Calculated properties

MgTe (magnesium telluride) in R3m by r2SCAN (remark: without LO-TO splitting) => highest zone-center phonon frequency 272 cm⁻¹
Al₄GaN₂P₃ in I4̄m2, (001) plane strained biaxially by +0.8% by r2SCAN (remark: without LO-TO splitting) => highest zone-center phonon frequency 607 cm⁻¹
IInO₆Ra in P312, keeping the RaAlO₆I lattice by r2SCAN+D4 (remark: without LO-TO splitting) => highest zone-center phonon frequency 757 cm⁻¹
ordered ScP₀.₂₅As₀.₇₅ in Cmmm, ε_[010] = -3%, uniaxial by PET-OMat-S (machine-learned potential) (remark: without LO-TO splitting) => highest zone-center phonon frequency 326 cm⁻¹
F₂HNa₃ in P3̄m1 by LDA (remark: without LO-TO splitting) => highest zone-center phonon frequency 909 cm⁻¹
NiP2 in Pnnm by PET-OMAD-S (machine-learned potential) (remark: without LO-TO splitting) => highest zone-center phonon frequency 444 cm⁻¹
CuAu-type copper indium disulfide, (110) plane strained biaxially by +3% by r2SCAN (remark: without LO-TO splitting) => highest zone-center phonon frequency 298 cm⁻¹ [experimental value: unstrained CuInS2 (I-42d): highest zone-centre phonon 328 cm⁻¹ (infrared spectroscopy)]
CuC4N3 in Ima2 by r2SCAN+D3(BJ) (remark: doubtful: it relaxed to a cell whose proportions differ from the given one's by over 8%; without LO-TO splitting) => highest zone-center phonon frequency 2297 cm⁻¹